Simulation summary

AgSc2Au (space group Fm-3m), on the lattice of MgSc2Au by GGA-PBEsol (remark: doubtful) → electrical resistivity at 300 K 58 μΩ·cm
TaGeSi (space group P4/mmm, #123) by r²SCAN → electrical resistivity at 300 K 11 μΩ·cm [experiment: TaGeSi (P6222): resistivity = 60 μΩ cm (298 K)]
RuAl (space group P2_13, #198) by GGA-PBEsol → electrical resistivity at 300 K 49 μΩ·cm [experiment: RuAl (Pm-3m): resistivity = 14.3 μΩ cm (polycrystal, 300 K, van der Pauw)]
BaLaCu2Ge2 (space group P-3m1, #164) by r²SCAN → electrical resistivity at 300 K 35 μΩ·cm
Ti2IrSi2 (space group Immm, #71) by r²SCAN → electrical resistivity at 300 K 49 μΩ·cm
AuCu2Zn (space group I4/mmm, #139) by GGA-PBEsol → electrical resistivity at 300 K 4 μΩ·cm
HfTiB4 (space group P6/mmm) by GGA-PBEsol → electrical resistivity at 300 K 6 μΩ·cm
Zr4CO3 (space group P2/m), on the lattice of Zr4CN3 by GGA-PBEsol → electrical resistivity at 300 K 34 μΩ·cm
V2H (space group C222, #21), at the lattice parameters of Ta2H by r²SCAN → electrical resistivity at 300 K 86 μΩ·cm
TaTiN2 (space group P-62m, #189) by r²SCAN → electrical resistivity at 300 K 35 μΩ·cm
TiTa2Mo (space group F-43m) by GGA-PBEsol → electrical resistivity at 300 K 22 μΩ·cm
Ta2MoSi (space group Ama2, #40) by GGA-PBEsol → electrical resistivity at 300 K 79 μΩ·cm
Co2TiSi2 (space group I4/mmm, #139) by GGA-PBEsol → electrical resistivity at 300 K 16 μΩ·cm
NbWMo2 (space group F-43m, #216) by r²SCAN → electrical resistivity at 300 K 6 μΩ·cm
ZrGe (space group P6_3/mmc, #194) by r²SCAN → electrical resistivity at 300 K 17 μΩ·cm [experiment: ZrGe (Pnma): resistivity = 61.8 μΩ cm (298 K)]
CaYSb (space group P4/nmm), on the lattice of CaScSb by r²SCAN (remark: doubtful) → electrical resistivity at 300 K 64 μΩ·cm
Zr2CN (space group Pmmn, #59), at the lattice parameters of Nb2CN by r²SCAN → electrical resistivity at 300 K 8 μΩ·cm
RePt3 (space group I4/mmm, #139) by r²SCAN → electrical resistivity at 300 K 11 μΩ·cm
ScAu5Si (space group P4/mmm, #123) by GGA-PBEsol → electrical resistivity at 300 K 17 μΩ·cm
TiAl4 (space group R-3m) by GGA-PBEsol → electrical resistivity at 300 K 15 μΩ·cm
VAl2 (space group Cmmm), on the lattice of TiAl2 by GGA-PBEsol → electrical resistivity at 300 K 43 μΩ·cm
Rh4SiP (space group R-3m, #166) by r²SCAN → electrical resistivity at 300 K 6 μΩ·cm
Zr4Al (space group I4/m, #87) by GGA-PBEsol (remark: doubtful) → electrical resistivity at 300 K 108 μΩ·cm
TiAgZnCd (space group P4mm, #99) by r²SCAN → electrical resistivity at 300 K 19 μΩ·cm